Benchmark for Cu3V2O8 (P21/c)

Volume: calculated: DFT-r2SCAN 11.48 Å³/atom; r2SCAN+U 11.47 Å³/atom | expt.: 11.40 Å³/atom (diffraction)